Simulation summary

Q: What does PBE+D3(BJ) give for an atomically thin sheet of BiSb3Se3Te3 [Cm] (N = 2 layers) (remark: doubtful)?
A: The CBM depth below vacuum is 4.91 eV.

Task: estimate the DFT (PBEsol) result for the (110) surface of NaTlGeF6 [F-43m] (11.7 Å film).
Answer: valence band maximum below the vacuum level 7.47 eV

Task: estimate the DFT (r2SCAN) result for substitutional In on the Sn site (In_Sn) (site 1 of 2) in PdAuSn8 [C2] (1-in-24 replacement) (remark: doubtful: it includes the strain energy of another functional's geometry).
Answer: substitutional energy -0.24 eV

Task: estimate the hybrid DFT (HSE06) result for CdHgZnSe3 [P3m1].
Answer: computed minimum direct band gap 0.790 eV

Task: estimate the DFT (r2SCAN) result for substitutional P on the Sn site (P_Sn) (site 2 of 6) in Sn6C5Ge [P3m1] (1-in-18 replacement).
Answer: DOS near E_F (about ±0.4 eV) 0.135 states/eV per atom

Task: estimate the DFT (r2SCAN) result for Mg3AsSb [Pmm2].
Answer: lattice parameter a 4.380 Å, length of lattice vector b 4.614 Å and unit-cell edge length c 6.514 Å

Q: What does DFT (r2SCAN) give for ThSbTe [P4/nmm]?
A: The DOS near E_F (about ±0.4 eV) is 0.427 states/eV per atom.

Q: What does DFT (LDA) give for rock-salt lead sulphide?
A: The formation enthalpy is -0.62 eV per atom.
As measured, it has a formation enthalpy of -100 kJ/mol (298 K).

Task: estimate the rSCAN result for Cd6SnSb [P4/mmm].
Answer: formation enthalpy 0.11 eV per atom

Task: estimate the DFT (LDA) result for a neutral P vacancy defect (v_P) (next to 2 Ga and 2 In) in In2Ga2AlP5 [Cm] (supercell size: 30 atoms, reference: pure elements) (remark: doubtful: it includes the strain energy of another functional's geometry).
Answer: E_f 2.95 eV

Q: What does LAK give for CsNiCl3 [P63/mmc]?
A: The highest spin magnetic moment among all atomic sites is 1.604 Bohr magnetons.
As measured, it has an ordered moment of 1.05 μB (for Ni, extrapolated to 0 K).

Task: estimate the DFT (PBEsol) result for a (010)-oriented surface of In4P2AsSb [Cm] (6.4-Å-thick slab).
Answer: E_surf 0.57 J/m²